Benchmark for TlBe2BO3F2 (R32)

Lattice constant a. Calculations give 4.471 Å with PBE. Experiment gives 4.439 Å (293 K, diffraction).

Lattice constant c. Calculations give 20.53 Å with PBE. Measurements give 19.942 Å (293 K, diffraction).

Volume. Calculations give 13.17 Å³/atom with PBE, 12.44 Å³/atom with PET-MAD-S 1.6 (machine-learned potential), 12.43 Å³/atom with r²SCAN and 12.07 Å³/atom with r²SCAN+rVV10. In the lab it is 12.60 Å³/atom (293 K, diffraction).